Simulation summary

HSE06 predicts that ZrVSi2O7 (space group C2) (spins ferromagnetic) has a maximum atom-resolved spin moment of 2.664 μ_B.
RS-DDH predicts that HgF2 (space group Pnma) has a calculated bandgap energy of 3.06 eV.
r²SCAN+SOC gives MnMoAs (space group P-43m) (+1.5% uniaxial strain along [110]) a calculated bandgap energy of 0.00 eV.
When Al5Y3O12 (Ia-3d) is measured, the density is 4650 kg/m³ and a = 12.01 Å. r²SCAN gives yttrium aluminum garnet (Al5Y3O12) a density ρ of 4.552 g/cm³, an avg. NN distance r_NN of 1.864 Å, a lattice parameter a of 12.01 Å and an average first-shell bond length around the Al site of 1.846 Å.
In experiments on unstrained TaKO3 (Pm-3m), the smallest direct gap is 4.15 eV (295 K, spectroscopic ellipsometry). HSE06 gives cubic perovskite TaKO3 (+2.25% shear strain between [110] and [001]) a calculated smallest direct gap of 4.072 eV, a strain energy per atom of 2.213 meV/atom and a tangential stress of 2.477 GPa.
In experiments on PtV (P4/mmm), the volume is 14.08 Å³/atom (diffraction). TM gives B19 PtV an average volume per atom of 13.9 Å³ per atom.
PBEsol predicts that IrZrLiSi (space group F-43m) has a min. optical phonon freq. at Γ (imag. as negative) of 192.4 cm^-1, a mean high-frequency relative permittivity of 16.48, a direction-averaged n(0) of 4.059 and a n_e − n_o of 0.000.
PBEsol gives Fe3CrTa4 (space group P4/mmm) a net spin moment of 0.23 Bohr magnetons per atom.
WC gives AlPd6Ta (space group P4/mmm) (+2% uniaxial strain along [001]) a near-Fermi-level density of states (DOS, window half-width ≈ 0.2 eV) of 0.127 states/eV per atom.
LDA predicts that TlPt6Cr (space group P4/mmm) has a near-Fermi-level density of states (DOS, window half-width ≈ 0.2 eV) of 1.128 states/eV per atom, a spin polarization P close to the Fermi level of 49.86 % and a maximum atom-resolved spin moment of 2.193 μ_B.
PBEsol+SOC gives ScOF (space group R-3m) a calculated smallest direct gap of 4.468 eV.
r²SCAN predicts that CdPb4Se5 (space group I4/mmm) has a hole effective mass (harmonic mean over directions) of 0.244 m0 and a median optical transition energy E_med of 2.977 eV.
vdW-DF-C09 gives CoAuNa2O4 (space group Pm) a net spin moment of 0.00 Bohr magnetons per atom.
In the lab, LaSF (P4/nmm) shows a band gap of 2.8 eV (optical absorption edge). LDA gives LaSF (space group P63/mmc) a calculated smallest direct gap of 1.656 eV.
rev-vdW-DF2 gives Ni2Ru3Mo (space group Amm2) a near-Fermi-level density of states (DOS, window half-width ≈ 0.2 eV) of 1.060 states/eV per atom.
r²SCAN predicts that Al5IrNb2 (space group C2/m) has a density ρ of 6.733 g/cm³, an avg. NN distance r_NN of 2.758 Å, a lattice parameter a of 9.792 Å, a length of lattice vector b of 5.601 Å, a cell length c of 5.515 Å and a conventional-cell β of 123.2 °.
r²SCAN gives InAl4AsSb4 (space group Imm2) an average volume per atom of 29.2 Å³ per atom.
PBEsol gives MoFeIrPb (space group R3m) an average volume per atom of 15.8 Å³ per atom.
r²SCAN gives Co2TiHfB6 (space group C2/m) (at 2.5 GPa) an average volume per atom of 8.6 Å³ per atom.
PBEsol gives In2AuNi11Sc2 (space group I4/mmm) a calculated bandgap energy of 0.00 eV.
PBEsol predicts that Sc2SbSe (space group R-3m) has a near-Fermi-level density of states (DOS, window half-width ≈ 0.2 eV) of 0.482 states/eV per atom, a mean Fermi speed of 4.838 10⁵ m/s, an isotropic shear modulus μ (Hill approximation) of 45.85 GPa, a polycrystalline Young's modulus (Hill) of 115.3 GPa, a C11 of 133.1 GPa and a C12 of 39.28 GPa.
r²SCAN predicts that Hf2Ge (space group I4/mcm) (-1.6% biaxial strain in the (110) plane) has a strain perpendicular to the (110) plane of 1.054 %.
vdW-DF-C09 gives GaAg2Ba (space group R-3m) a bulk modulus B_0 of 51 GPa.
LDA gives Pb2Ni2Sr (space group I4/mmm) a near-Fermi-level density of states (DOS, window half-width ≈ 0.2 eV) of 0.653 states/eV per atom.
r²SCAN gives Cd2Sr3O5 (space group Immm) (on the lattice of Sr3Cu2O5) a near-Fermi-level density of states (DOS, window half-width ≈ 0.2 eV) of 0.140 states/eV per atom.
rVV10 gives SnAt2 (space group R-3m) a calculated bandgap energy of 0.89 eV.
r²SCAN+rVV10 predicts that In2GeF4 (space group I4/mmm) has a hole effective mass (harmonic mean over directions) of 1.802 m0 and a median optical transition energy E_med of 3.019 eV.
HSE06 gives SnInLaCa (space group Amm2) (remark: without LO-TO splitting) a top zone-centre optical mode of 161 cm^-1.
TPSS gives Ru2B3 (space group P6_3/mmc) a near-Fermi-level density of states (DOS, window half-width ≈ 0.2 eV) of 0.189 states/eV per atom.
PBEsol predicts that Cu4Si2TeSe5 (space group Cm) has a heat of formation of -0.23 eV atom⁻¹.
PBEsol+DMFT gives GaMnInCl6 (space group P312) a largest screened d-shell local moment in the paramagnetic phase of 4.844 μ_B and an instantaneous d-shell moment (maximum over sites) of 4.860 μ_B.
SevenNet-l3i5 (machine-learned potential) gives ErSH (space group P-6m2) a min. optical phonon freq. at Γ (imag. as negative) of 187.6 cm^-1.